Computed values

WC predicts that ZnPtF6 (space group #148) ([11-20] axis strained uniaxially by -0.5%) has an average volume per atom of 12 Å³/atom. As measured, unstrained ZnPtF6 (R-3) has a volume of 12.37 Å³/atom (diffraction). LDA gives WMo3Te8 (space group #187) ([11-20] axis strained uniaxially by -3%) an average volume per atom of 24 Å³/atom. PBEsol predicts that rock-salt PbSe (space group #225) ((110) biaxial strain, ε = +0.8%) has an average volume per atom of 29 Å³/atom. In experiments on unstrained PbSe (Fm-3m), the volume is 28.45 Å³/atom (120 K, diffraction). MACE-MPA-0 (machine-learned potential) predicts that cubic perovskite BaVO3 has an average volume per atom of 13 Å³/atom.